HfNb3WC5 (R3m, #160) (ε_biax = +0.5% in the (0001) plane) was studied in GGA-PBEsol, where its length of lattice vector a equals 3.169 angstrom, its cell length c equals 38.38 angstrom, its mass density equals 10.46 g/cm³, its nearest-neighbor distance averaged over all atoms equals 2.218 angstrom, its shortest C–X distance (X in the first shell) equals 2.170 angstrom and its maximum first-shell C–neighbour separation r_max equals 2.282 angstrom. NbZr2O6 (Immm, #71) was studied in r²SCAN, where its electronic DOS in a window of about ±0.2 eV centered on the Fermi energy equals 0.658 states/eV per atom. Fe5Co4Pd (P4/m, #83) was studied in r²SCAN (remark: doubtful: it includes the strain energy of another functional's geometry), where its ΔH_f equals -0.14 eV atom⁻¹. Within r²SCAN, Sr2HfTiO6 (I4/m, #87) (remark: doubtful: it includes the strain energy of another functional's geometry) is found to have a ΔH_f of -3.60 eV atom⁻¹. Within GGA-PBE, L12 VIr3 is found to have a mean atomic volume of 14.1 Å³/atom. In experiments on VIr3 (Pm-3m), the volume is 13.85 Å³/atom (diffraction). AgCu2AuSn2 (I4mm, #107) (ε_biax = +2% in the (100) plane) was studied in GGA-PBE, where its electronic DOS in a window of about ±0.2 eV centered on the Fermi energy equals 0.343 states/eV per atom, its strain energy per atom equals 4.921 meV atom⁻¹ and its mean in-plane stress (negative in compression) equals 1.937 GPa. Within LAK, ScTaO4 (I4_1md, #109) is found to have a harmonic mean of the directional hole effective masses of 2.128 m_e. Within GGA-PBEsol, IrAuCd4Al2 (R3m, #160) is found to have a mean atomic volume of 19.3 Å³/atom.